DFT results

According to DFT (PBEsol), tetragonal Ir2CaSiGe (I4mm, No. 107) (remark: without LO-TO splitting) has an ω_max(Γ) of 414 1/cm. At the r2SCAN meta-GGA level, rhombohedral NiRhSi4 (R-3m, No. 166) shows an intrinsic resistivity at 300 K of 13.5 μΩ·cm. At the DFT (PBEsol) level, rhombohedral BeCs4As2 (R-3m, No. 166) shows a θD^el of 122.6 K. At the HSE06 hybrid DFT level, cubic GaCuYMg (F-43m, No. 216) shows a computed band gap Eg of 0.00 eV. At the HSE06 hybrid DFT level, tetragonal SnGa4Sb2Te (I-42m, No. 121) shows a computed band gap Eg of 0.69 eV. At the DFT (PBEsol) level, cubic Au2HfMg (Fm-3m, No. 225) shows a mean density of states in a window of roughly ±0.2 eV centred on EF of 0.488 states/eV per atom, a ⟨vF⟩ of 6.655 10⁵ m/s, a VRH shear modulus G of 40.52 GPa, a Hill Young's modulus EH of 110.7 GPa, a C11 of 165.5 GPa and a C12 of 123.1 GPa. According to r2SCAN meta-GGA, tetragonal Pd2YGe2 (I4/mmm, No. 139) (+1% [100] uniaxial strain) has a wavenumber of the lowest-lying optical phonon at the Brillouin zone centre (negative if imaginary) of 71.17 1/cm. At the PBEsol+SOC level, tetragonal Ag4Cu4Ge (I4/mmm, No. 139) (remark: doubtful) shows a mean density of states in a window of roughly ±0.2 eV centred on EF of 0.261 states/eV per atom. According to DFT (PBEsol), Ba4Sr2ZrO8 (I4/mmm) has an aggregate compressional wave velocity VP of 5.155 km s⁻¹, a vt (polycrystal) of 2.872 km s⁻¹ and a θD^el of 355.0 K. Experiment gives LaGaO3 (R-3c) at ambient pressure a volume of 11.91 Å³/atom (diffraction). According to HSE06 hybrid DFT, rhombohedral LaGaO3 (R-3c) (at 15 GPa) has a V/N of 11.0 Å³/atom. According to HSE06 hybrid DFT, BaSr3H4As4 (Imm2) has a V/N of 24.8 Å³/atom. According to DD-RSH-CAM, monoclinic GaAl3P2Sb2 (Pm, No. 6) has a computed band gap Eg of 1.45 eV.